Computed values

Experiment gives CdS (P63mc) an electron affinity of 4.8 eV (single crystal, photoemission). According to PBE+D3, a (110)-oriented zinc-blende cadmium sulfide surface (space group F4̄3m) (12.4 Å thick film) has an electron affinity χ of 4.22 eV. According to r2SCAN+rVV10, a sheet of Sc3Sb5Te12 (remark: doubtful) has an electron affinity χ of 4.47 eV. According to r2SCAN, V_O⁰ in layered lithium niobite (32 atoms per supercell, pure elements as reference) has a formation enthalpy of 6.13 eV. According to PBE, a (010)-oriented orthorhombic PbGeO₄ surface (space group Cmmm) (3.4 Å thick film) has an E_surf of 1.09 J/m². At the r2SCAN level, the (100) surface of ScAlPAs (space group Pmn21) (8.2 Å film) (remark: doubtful: the cells may differ in a second way, such as a distortion that only some of them made, so their differences needn't come from the stated change) shows an electron affinity χ of 3.82 eV. According to LDA, In_Ge in rhombohedral ordered Ge₁.₅Si₁.₅N₄ (space group R3) (sublattice concentration 1/6) (remark: doubtful) has a theoretical width of the largest electronic gap close to E_F of 2.540 eV. At the LDA (VWN) level, orthorhombic ordered Ba₀.₅Sr₀.₅FI (space group Imma) shows an electron effective mass m* of 0.33 m₀. At the PBEsol level, Nb_Ti in trigonal TiW₂ (space group P3̄m1) (sublattice concentration 1/9) shows a cell length a of 4.438 Å, a lattice parameter c of 2.749 Å, a mean dopant-site bond length (CN = 8) of 2.736 Å and a change in cell volume per atom of 0.363 %. At the HSE06@PBE level, a (101̄0)-oriented rhombohedral NaLaTe₂ surface (space group R3̄m) (6.6 Å thick film) shows a theoretical electronic band gap of 2.18 eV. In experiments on SnO (P4/nmm), the ionisation energy is 4.65 eV (film, p-type, measured in air, photoelectron spectroscopy in air). According to LDA, a sheet of orthorhombic tin monoxide (space group Pmn2₁) (1 ML) has an IP of 5.66 eV. According to r2SCAN+rVV10, a (100)-oriented tetragonal strontium nickel tungstate surface (11.2 Å thick film) (remark: not the ground state) has a magnetic moment of 0.20 μB/atom. According to PBEsol, a (112̄0)-oriented rhombohedral silver chromium disulfide surface (space group R3m) (6.9 Å thick film) has an IP of 4.81 eV. According to revPBE, a (11-20) film of nickel arsenide (approximately 7 Å thick, with Co on the outermost Ni sites) has a theoretical electronic band gap of 0.00 eV. At the PET-OMat-S+D3(BJ) (machine-learned potential) level, a neutral Se vacancy (site 3 of 7) in Ga8Se7S (space group P3m1) (48-atom cell, from the pure elements) shows a formation enthalpy of 2.71 eV. At the MACE-MPA-0 (machine-learned potential) level, NiCoIrSi6 (space group Imm2) shows a bulk elastic modulus of 171 GPa. At the r2SCAN level, monoclinic Ga₄P₂NAs (space group Pm) (remark: doubtful: it includes the strain energy of another functional's geometry) shows an energy of mixing ΔE_mix (reference states: Ga₄P₃As and Ga₄N₃As, both in space group Pmm2) of 76.62 meV/atom. According to HSE06@PBE, a (010)-oriented monoclinic Mg₂ZnSi₃N₆ surface (space group Cm) (13.8 Å thick film) has an electron affinity χ of 2.99 eV. At the LDA level, Ga_Zn (site 1 of 4) in monoclinic ordered Cd₀.₂Zn₀.₈S₀.₂Se₀.₈ (space group Cm) (sublattice concentration 1/12) (remark: doubtful) shows a total spin moment per cell of 0.333 Bohr magnetons and a maximum local spin moment of 0.094 Bohr magnetons. At the HSE06 level, monoclinic LaYTa₂O₈ (space group P2) shows a theoretical electronic band gap of 5.53 eV. At the LDA level, the (110) surface of chalcopyrite ZnSnP2 (space group I-42d) (5.9 Å film) shows an E_surf of 0.95 J/m². At the PBEsol level, V_Rh⁰ in rhombohedral rhodium trifluoride (space group R3̄c) (supercell of 32 atoms) shows a total spin moment per cell of 3 Bohr magnetons and a maximum local spin moment of 0.452 Bohr magnetons. According to LDA, a (100)-oriented monoclinic Zr₄PtZn surface (space group C2/m) (5.4 Å thick film) (remark: doubtful: the cell's symmetry or starting geometry may have kept it from a lower structure) has a work function of 3.89 eV. According to LDA, monoclinic YSc₂In₃AlGaN₈ (space group Cm) has a theoretical electronic band gap of 1.24 eV. According to PBE+D3, a sheet of InGaSe2 (space group R3m) (4 layers) (remark: doubtful) has an electron affinity χ of 4.99 eV.